Computed values

formula  space group  case  theory  result  lab value
MgHgNF  P3m1  -  PBE  lowest optical phonon at the zone centre (negative if imaginary) 33.82 cm⁻¹  -
Ge<sub>3</sub>SiC<sub>2</sub>  P3m1, #156  at 8 GPa  r2SCAN  density of states within about 0.2 eV of the Fermi level 0.204 states/eV per atom  -
B1 RbCl  -  -  PBE+D3(BJ)  volume 35.7 Å³ per atom  volume 35.60 Å³/atom (diffraction)
wurtzite ZnS  P63mc  -  PBE  volume 20.3 Å³ per atom  volume 19.81 Å³/atom (diffraction)
Mo2S3Se  -  sheet, +1.5% uniaxial strain along a shortest lattice vector  PBEsol  electron effective mass 0.48 electron masses  -
ω-Ta  P6/mmm  -  PBE  elastic constant C44 -5.57 GPa  -
orthorhombic AgCuAs2Te2  Pmn2_1  -  PBE+D3(BJ)  density of states within about 0.4 eV of the Fermi level 0.236 states/eV per atom  -
γ-Ge3N4  Fd-3m  -1.5% biaxial strain in the (001) plane  r2SCAN0  theoretical smallest direct gap 4.375 eV  -
MnZnTe<sub>2</sub>  R-3m, #166  -  MACE-MPA-0 (machine-learned potential)  volume 24.2 Å³ per atom  -
RbAuO<sub>2</sub>  Cmcm, #63  constrained to the CsAuO<sub>2</sub> lattice  GLLB-SC  theoretical band gap 3.03 eV  -
w-BN  P63mc  +3% biaxial strain in the (0001) plane  PET-MAD-S 1.6 (machine-learned potential)  energy relative to the unstrained cell 31.76 meV/atom; mean in-plane stress, positive in tension 27.02 GPa  -
ZrSnGe<sub>2</sub>O<sub>8</sub>  Cmmm, #65  -  SCAN  volume 10.9 Å³ per atom  -
BiSbTe<sub>3</sub>  -  two-dimensional crystal, in-plane strain: -1.5%, biaxial  PBE+D3(BJ)  theoretical smallest direct gap 1.120 eV  -
AuCu<sub>3</sub>Sn<sub>4</sub>  C2/m, #12  -  rev-vdW-DF2  density of states within about 0.2 eV of the Fermi level 0.315 states/eV per atom  -
TaSnS<sub>4</sub>  -  two-dimensional crystal  r2SCAN  work function 5.60 eV  -
Cd<sub>4</sub>SSe<sub>2</sub>Te  Pm, #6  +1.5% uniaxial deformation along [010]  HSE06@PBE  theoretical band gap 1.01 eV  -
Sn<sub>3</sub>GeO<sub>8</sub>  Pmmm, #47  -  PBE  volume 11.9 Å³ per atom  -
α-cristobalite SiO2  P41212  -1% uniaxial strain along [001]  PBE  volume 15.2 Å³ per atom  unstrained SiO2 (P41212): volume 14.11 Å³/atom (10 K, diffraction)
MoVS<sub>4</sub>  P-6m2, #187  at 0.5 GPa  vdW-DF-cx  density of states within about 0.2 eV of the Fermi level 0.327 states/eV per atom; spin polarisation near the Fermi level -36.12 %; largest spin moment on one atom 0.752 μB  -
LaScAl<sub>2</sub>O<sub>6</sub>  Imm2, #44  -  MACE-MPA-0 (machine-learned potential)  formation energy -3.37 eV per atom  -
C15 ZrW<sub>2</sub>  -  -2.4% (001) biaxial strain  MACE-MPA-0 (machine-learned potential)  energy relative to the unstrained cell 21.64 meV/atom; mean in-plane stress, positive in tension -7.768 GPa  -
WMoS<sub>2</sub>Se<sub>2</sub>  P-6m2, #187  -1.5% (0001) biaxial strain  HSE06@PBE  theoretical band gap 1.30 eV  WMoS2Se2 (alloy, P63/mmc): optical gap 1.74 eV (nanostructure, UV-Vis absorbance)
Ti<sub>3</sub>Nb<sub>2</sub>N<sub>5</sub>  R-3m, #166  -1.2% (10-10) biaxial strain  PBE  density of states within about 0.2 eV of the Fermi level 0.403 states/eV per atom; energy relative to the unstrained cell 5.151 meV/atom; mean in-plane stress, positive in tension -6.759 GPa  -
TaNbCN  P31m, #157  -  PET-OMAD-S (machine-learned potential)  shear modulus (Hill average) 162.2 GPa; Young's modulus (Hill average) 409.3 GPa; elastic constant C11 479.0 GPa; elastic constant C12 165.6 GPa; elastic constant C13 161.4 GPa; elastic constant C33 664.1 GPa  -